trigonal W2HfN3 (P-3m1) by revPBE => D(E) averaged from about 0.2 eV below to about 0.2 eV above EF 0.413 states/eV per atom
alpha-Co (P63/mmc) by revPBE => average volume per atom 11.1 Å³ per atom [measured: volume = 11.07 Å³/atom (diffraction)]
cubic HfO2 (Fm-3m) by DFT-r2SCAN => calculated Eg^dir 4.303 eV [measured: HfO2 (monoclinic, P21/c): smallest direct gap = 5.61 eV (powder, 300 K, diffuse reflectance)]
Cr3PtN (Pm-3m), +3.6% biaxial strain in the (111) plane, other dimensions held by DFT-PBE => D(E) averaged from about 0.2 eV below to about 0.2 eV above EF 1.276 states/eV per atom, degree of spin polarisation around EF 0.95 %, maximum local spin moment 0.793 μB, strain-induced change in total energy 48.09 meV atom⁻¹, mean in-plane stress (negative in compression) 17.20 GPa
cubic SnNi4GeO8 (F-43m) by PBE+U => maximum local spin moment 1.780 μB
SiWS5 (I4mm) by DFT-PBEsol => ΔEf 0.13 eV/atom
orthorhombic Mo4Ta3Ti (Cmm2), +1% biaxial strain in (010), no Poisson relaxation by DFT-PBEsol => D(E) averaged from about 0.2 eV below to about 0.2 eV above EF 0.932 states/eV per atom, strain-induced change in total energy 4.699 meV atom⁻¹, mean in-plane stress (negative in compression) 4.829 GPa
monoclinic GeC3O8 (C2) by SevenNet-l3i5 (machine-learned potential) => bulk modulus B 83 GPa
hexagonal Al7Ni (P-6m2), under biaxial strain of +0.75% in the (0001) plane by DFT-PBEsol => calculated energy band gap 0.00 eV
trigonal Cd3SeTe2 (P3m1), at 6 GPa by PET-MAD-S 1.6 (machine-learned potential) => average volume per atom 29.5 Å³ per atom
trigonal Bi2Mg2Ca (P-3m1) by HSE06@PBE => calculated Eg^dir 1.161 eV
hexagonal PbS (P63/mmc) by mBJ => mh* (harmonic average over directions) 0.365 m₀ [measured: PbS (Fm-3m): hole mass = 0.1 m_e]
ZrTa3C4 (Pmm2) by DFT-PBE => average volume per atom 12.1 Å³ per atom
triclinic Ag4Rh (P-1), using the CoAg4 cell parameters by DFT-PBE => D(E) averaged from about 0.4 eV below to about 0.4 eV above EF 0.538 states/eV per atom
hexagonal PdCo (P-6m2), using the CoCu cell parameters by DFT-PBE => ⟨dNN⟩ 2.495 angstrom, average of the 12 shortest interatomic distances from the Pd site 2.531 angstrom
monoclinic SnZrS4 (P2/m), +1% axial strain in the [001] direction by PET-OMAD-S+D3(BJ) (machine-learned potential) (remark: without LO-TO splitting) => maximum zone-center phonon frequency (no LO-TO splitting) 336 cm⁻¹
MgZn3O4 (Cm), +4.5% biaxial strain in the (001) plane by GW (G₀W₀@PBEsol) => calculated Eg^dir 2.292 eV [measured: MgZn3O4 (alloy, P63mc): band gap = 3.83 eV (film, optical absorption)]
β-SiC, -1.5% axial strain in the [001] direction by non-SCC DFTB (tight binding) (remark: without LO-TO splitting) => maximum zone-center phonon frequency (no LO-TO splitting) 785 cm⁻¹ [measured: unstrained SiC (3C (zinc blende), F-43m): highest zone-centre phonon = 797.5 cm⁻¹ (292 K, FTIR reflectance)]
tetragonal Sn6S3Se2Te (P4/mmm) by PET-MAD-S 1.6 (machine-learned potential) => average volume per atom 27.1 Å³ per atom
trigonal ordered Ga0.125Al0.875N (P3m1), under biaxial strain of -2.25% in the (0001) plane by HSE06@PBE => calculated energy band gap 4.77 eV
orthorhombic TiZrHf2O8 (Amm2) by DFT-PBE => calculated Eg^dir 2.944 eV
β-Ag2Te (P21/c), +1.6% biaxial strain in the (010) plane by DFT-PBE => average volume per atom 23.8 Å³ per atom [measured: unstrained Ag2Te (P21/c): volume = 22.61 Å³/atom (diffraction)]
rhombohedral ordered ZnS0.6Se0.4 (R3m), -2.4% axial strain in the [1-100] direction by DFT (LDA) => average volume per atom 19.7 Å³ per atom
InGaSb2 (P3m1), +2% biaxial strain in the (0001) plane, other dimensions held by DFT-PBEsol => lowest zone-center optical phonon frequency (negative if imaginary) 33.40 cm⁻¹
fcc Ru by DFT-r2SCAN => average volume per atom 13.6 Å³ per atom [measured: Ru (P63/mmc): volume = 13.57 Å³/atom (diffraction)]
trigonal Ga2YN3 (P3m1) by DFT-PBE => average volume per atom 13.9 Å³ per atom
β-quartz GeO2 (P6222) by AM05 (remark: doubtful: it includes the strain energy of another functional's geometry) => ΔEf -1.54 eV/atom [measured: GeO2 (hexagonal, P3121): formation enthalpy = -132.6 kcal/mol]
BiSbSeTe2, two-dimensional structure, uniaxial strain of +3.2% in the sheet plane, transverse to the shortest primitive vector, no Poisson relaxation by DFT-PBE (remark: without LO-TO splitting) => maximum zone-center phonon frequency (no LO-TO splitting) 166 cm⁻¹
trigonal Te (P3221), +0.8% uniaxial strain along [11-20] by WC => calculated energy band gap 0.00 eV [measured: unstrained Te (trigonal, P3121): band gap = 0.32 eV (quoted from earlier literature)]
orthorhombic V2GeO5 (Cmc21) by PBE+U => total magnetic moment per atom 0.00 μB per atom
tetragonal CrNbC (P4/nmm) by WC => calculated energy band gap 0.00 eV
zincblende GaSb (F-43m) by DFT-r2SCAN => bulk modulus B 52 GPa [measured: bulk modulus = 56 GPa (polycrystal, 298 K)]